Computed values

compound & space group & system & experimental value & theory & remark & result \\
\hline
Cd3F2Br2Cl2 & Fmmm & +1% uniaxial strain along [010] & - & PBEsol & - & a-axis length 8.459 Å; b-axis length 10.68 Å; lattice constant c 11.24 Å; density ρ 3.964 g cm⁻³; mean nearest-neighbour (NN) spacing 2.365 Å; shortest F–neighbor distance in the first coordination shell 2.115 Å \\
Mg$_3$CuS$_4$ & P-6m2, #187 & - & - & r2SCAN & - & calculated band gap 0.0 eV \\
GeBiSb3Te7 & P3m1 & - & - & LDA & - & elastic stiffness coefficient c$_{44}$ 40.12 GPa; VRH Poisson's ratio 0.227 \\
Rh2NiAgAl12 & I4/mmm & at 2 GPa & - & PBEsol & - & mean atomic volume 15 Å³ per atom \\
CdSnSe$_2$ & P-6m2, #187 & - & - & r2SCAN+rVV10 & - & near-Fermi-level density of states (DOS, window half-width ≈ 0.2 eV) 0.198 states/eV per atom \\
IrPtSi$_2$ & Pmm2, #25 & - & - & r2SCAN & - & heat of formation -0.6 eV atom⁻¹ \\
HfVS$_3$Se & P3m1, #156 & - & - & LDA & - & calculated band gap 0.0 eV \\
LiMnAu2 & Fm-3m & at 2 GPa & - & PBEsol & - & net magnetic moment μ 1.0 μ_B/atom \\
Cu2MgSnS4 & P-3m1 & - & - & PBE & - & near-Fermi-level density of states (DOS, window half-width ≈ 0.2 eV) 0.645 states/eV per atom \\
HfZr3O8 & I-42m & - & - & PBEsol & - & average electron effective mass 0.78 m0 \\
FeCo2Ni & P4/mmm & +1% biaxial strain in the (100) plane, other dimensions held & - & revTPSS & - & near-Fermi-level density of states (DOS, window half-width ≈ 0.2 eV) 0.822 states/eV per atom; average v$_F$ 3.420 10⁵ m/s; spin polarization near the Fermi level -63.33 %; largest on-site spin moment 2.671 Bohr magnetons \\
Mn$_2$Ir$_4$HgGe & R-3m, #166 & -3% isotropic strain within the (0001) plane & - & r2SCAN & - & mean atomic volume 14 Å³ per atom \\
MgHgNF & P3m1 & - & - & PBEsol & - & calculated band gap 0.0 eV \\
InAl$_2$Sb$_3$ & P3m1, #156 & uniaxially strained by -0.5% along [0001] & - & PBE+D3 & - & calculated minimum direct energy gap 0.618 eV \\
Ni$_3$CuAl$_4$ & R-3m, #166 & +2% (0001) biaxial strain, out-of-plane dimension fixed & - & r2SCAN & - & near-Fermi-level density of states (DOS, window half-width ≈ 0.2 eV) 0.335 states/eV per atom \\
HfGeO$_4$ & I-4m2, #119 & - & - & LDA & - & lowest zone-center optical phonon frequency (negative if imaginary) 148.8 cm-1; mean high-frequency relative permittivity 4.186; directionally averaged long-wavelength refractive index 2.046; signed birefringence (n$_ε$ − n$_ω$) 0.012 \\
Al$_3$PAsSb & Imm2, #44 & - & - & r2SCAN & - & lowest zone-center optical phonon frequency (negative if imaginary) 78.01 cm-1 \\
rocksalt SnTe & - & - & volume = 31.55 Å³/atom (diffraction) & LAK & - & mean atomic volume 35 Å³ per atom \\
cubic SnHfO$_3$ & - & - & - & PBEsol & - & lowest zone-center optical phonon frequency (negative if imaginary) -171.4 cm-1; mean high-frequency relative permittivity 7.557; directionally averaged long-wavelength refractive index 2.749; signed birefringence (n$_ε$ − n$_ω$) 0.000 \\
Pb3CdSe4 & C2/m & +3% biaxial strain in the (100) plane & - & PBE0@PBE & - & calculated band gap 1.7 eV \\
CuSbCl$_4$ & C2/m, #12 & - & - & PBE+D3(BJ) & doubtful & hole effective mass (harmonic mean over directions) 2.318 m0 \\
Si6CGe5 & P3m1 & -1.5% biaxial strain in the (0001) plane & - & GFN1-xTB (tight binding) & - & near-Fermi-level density of states (DOS, window half-width ≈ 0.4 eV) 0.102 states/eV per atom; E(ε) − E(0) 5.865 meV atom⁻¹; average in-plane stress (tensile positive) -2.950 GPa \\
Ag$_3$In & P-3m1, #164 & - & Ag3In (Pm-3m): volume = 17.79 Å³/atom (diffraction) & PET-MAD-S 1.6 (machine-learned potential) & - & mean atomic volume 19 Å³ per atom \\
rutile GeO$_2$ & P4$_2$/mnm, #136 & uniaxially strained by +2% along [100] & unstrained GeO2 (P42/mnm): static permittivity = 14.5 (single crystal, in the basal plane, infrared reflectance) & PBEsol & - & static dielectric constant ε$_0$ 14 \\
NbZr2CN2 & Immm & - & - & PBE & - & mean atomic volume 12 Å³ per atom \\
zincblende CuCl & F-43m, #216 & uniaxially strained by +4.5% along [110] & - & PBE & - & lowest zone-center optical phonon frequency (negative if imaginary) 115.3 cm-1 \\
CsTl$_2$FeF$_6$ & Fm-3m, #225 & - & - & PBE+U & - & a-axis length 9.489 Å \\
SnBi$_4$Te$_7$ & P-3m1, #164 & +1.5% isotropic strain within the (0001) plane & - & LDA & - & mean atomic volume 33 Å³ per atom \\
Ge$_3$Si & R3m, #160 & - & - & PBE & - & heat of formation 0.0 eV atom⁻¹ \\
Nd$_2$V$_2$O$_7$ & Fd-3m, #227 & -3% isotropic strain within the (001) plane & - & PBEsol & - & net magnetic moment μ 0.7 μ_B/atom \\
SrTaSn$_2$Si$_2$ & Amm2, #38 & - & - & PBE & - & near-Fermi-level density of states (DOS, window half-width ≈ 0.2 eV) 0.542 states/eV per atom \\
PbSiCSn & Cm, #8 & - & - & PET-MAD-S 1.6 (machine-learned potential) & - & mean atomic volume 21 Å³ per atom \\